Simulation summary

Calculations on cadmium stannate (Cd2SnO4) (Fddd) with SG4 (remark: without LO-TO splitting) yield a top zone-centre optical mode of 656 cm-1.
Calculations on Ag2CdSiO4 (I-4) with r2SCAN+D3(BJ) (remark: doubtful: it includes the strain energy of another functional's geometry) yield a ΔEf of -1.5 eV per atom.
With HSE06, we obtain for Zr3CoBi (P21/m) a volume of 21 Å3/atom.
Calculations on V5Mo4 (P-3m1) with PET-OMat-S (machine-learned potential) (remark: without LO-TO splitting) yield a top zone-centre optical mode of 279 cm-1.
Calculations on Rh2CoPtAl4 (R-3m) (-2% biaxial strain in the (0001) plane) with PBEsol yield a lattice constant a of 4.106 angstrom, a lattice constant c of 20.88 angstrom, a crystal density of 9.280 g/cc, an average distance from each atom to its closest neighbor of 2.500 angstrom, a min. Al–1NN distance of 2.489 angstrom and a longest Al bond length in the first coordination shell of 3.070 angstrom.
Calculations on spinel nickel germanate (at 5 GPa) with MACE-MPA-0 (machine-learned potential) yield a volume of 10 Å3/atom.
Calculations on AgZrP2 (P4/nmm) with PBEsol (remark: without LO-TO splitting) yield a top zone-centre optical mode of 345 cm-1.
Calculations on Ru4IrRhSi2 (P-4m2) with PET-OMat-S (machine-learned potential) (remark: without LO-TO splitting) yield a top zone-centre optical mode of 297 cm-1.
Calculations on NbMn2Te6 (C2/m) with rVV10 yield a density of states N(E) averaged over approximately EF ± 0.2 eV of 0.469 states/eV per atom, a spin polarization near the Fermi level of -39.99 % and a maximum local spin moment of 2.591 μ_B.
Calculations on Ag4AuSnSb2 (P-4m2) with PET-MAD-S 1.6 (machine-learned potential) yield a ΔEf of 0.1 eV per atom.
With r2SCAN, we obtain for MoRu4Co3 (Cmm2) a lattice constant a of 5.331 angstrom, a lattice parameter b of 8.319 angstrom, a lattice constant c of 4.611 angstrom, a crystal density of 10.99 g/cc, an average distance from each atom to its closest neighbor of 2.561 angstrom and a min. Co–1NN distance of 2.539 angstrom.
Calculations on RbBrF (I4/mmm) with LDA yield a volume of 25 Å3/atom.
Calculations on Co2Ni2Cu3 (Imm2) (at 16 GPa) with vdW-DF2 yield a density of states N(E) averaged over approximately EF ± 0.2 eV of 1.009 states/eV per atom, a spin polarization near the Fermi level of -66.20 % and a maximum local spin moment of 1.455 μ_B.
With r2SCAN, we obtain for In3B2As2Sb3 (Cm) a crystal density of 5.837 g/cc, an average distance from each atom to its closest neighbor of 2.396 angstrom, a lattice constant a of 13.47 angstrom, a lattice parameter b of 4.072 angstrom, a lattice constant c of 10.34 angstrom and a lattice angle β of the conventional cell of 117.8 deg.
Calculations on LaAuIn5 (P4/mmm) with BEEF-vdW yield a calculated band gap Eg of 0.0 eV.
With HSE06+D3(BJ), we obtain for C4H4TlI3N2 (P-1) (+1.5% uniaxial strain along [010]) (remark: doubtful) an electron band mass of 1.92 m_e.
Calculations on RbFeF6 (R-3) with HSE06 yield a directionally averaged hole effective mass (harmonic mean) of 4.361 m_e and a maximum local spin moment of 2.755 μ_B.
With r2SCAN, we obtain for Ru2Al3 (I4/mmm) (+1.5% uniaxial strain along [100]) a volume of 14 Å3/atom.
Calculations on Ti2Fe3Al (P4/mmm) with PET-OMat-S (machine-learned potential) yield a minimum optical phonon frequency ω_min at the Γ point (imaginary modes negative) of 129.6 cm-1.
With TM, we obtain for TaTi4W5 (P4/mmm) a ΔEf of 0.1 eV per atom.
Calculations on HfCrAl6 (P4/mmm) with PBEsol yield a crystal density of 5.236 g/cc, an average distance from each atom to its closest neighbor of 2.721 angstrom, a lattice constant a of 3.848 angstrom, a lattice constant c of 8.402 angstrom and an average Hf-site bond length (12 nearest neighbors) of 2.866 angstrom.
When LaAuGe (P63mc) is measured, the volume is 23.45 Å³/atom (diffraction). Calculations on LaAuGe (P63mc) with SevenNet-l3i5 (machine-learned potential) yield a volume of 24 Å3/atom.
With PBEsol, we obtain for MnPtSi2 (P21) an average Pt-site bond length (13 nearest neighbors) of 2.707 angstrom.
Calculations on lithium hexafluoromolybdate(IV) (Li2MoF6) (P312) with OFR2 yield a total magnetic moment per atom of 0.2 Bohr magnetons per atom.